We ran OFR2 on tetragonal MoVSi in P4/nmm, tetragonal and found that its cell volume per atom is 13.7 A^3/atom.
When monoclinic ordered Ta0.25Nb0.75S2 in C2/m, monoclinic is calculated with GFN1-xTB (tight binding), the cell volume per atom is 15.4 A^3/atom.
When Co2Ge2Si in P-3m1 is calculated with DFT-LDA, the cell volume per atom is 12.5 A^3/atom.
When ZrCoAs in F-43m (+2.4% biaxial strain in the (001) plane) is calculated with r2SCAN meta-GGA, the cell volume per atom is 16.8 A^3/atom.
We ran PET-OMat-S (machine-learned potential) on tetragonal HgIn2Se4 in P-42m, tetragonal and found that its cell volume per atom is 30.6 A^3/atom. As measured, HgIn2Se4 (I-4) has a volume of 28.00 Å³/atom (diffraction).
We ran DFT (PBEsol) on Al4PAs2Sb in I-4 and found that its cell volume per atom is 23.6 A^3/atom.
When Sr2PdLiN in P4/mmm is calculated with MS-B86bl, the cell volume per atom is 22.3 A^3/atom.
We ran DFT (PBEsol) on orthorhombic MgSn2O5 in Cmcm, orthorhombic and found that its cell volume per atom is 13.1 A^3/atom.
We ran DFT (PBEsol) on trigonal Hf2N2S in P-3m1, trigonal (under an applied pressure of 6 GPa) and found that its cell volume per atom is 13.5 A^3/atom.
When tetragonal ZnIn2Se4 in P-42m, tetragonal (under biaxial strain of +2% in the (001) plane) is calculated with HISS, the cell volume per atom is 27.5 A^3/atom. Measurements on unstrained ZnIn2Se4 (I-4) find a volume of 26.60 Å³/atom (diffraction).
When rhombohedral In6AlAs6Sb in R3m, rhombohedral (under an applied pressure of 1 GPa) is calculated with PET-MAD-S 1.6 (machine-learned potential), the cell volume per atom is 27.9 A^3/atom.
When tetragonal Mg2TiAl in P4/mmm, tetragonal is calculated with DFT (PBEsol), the cell volume per atom is 18.1 A^3/atom.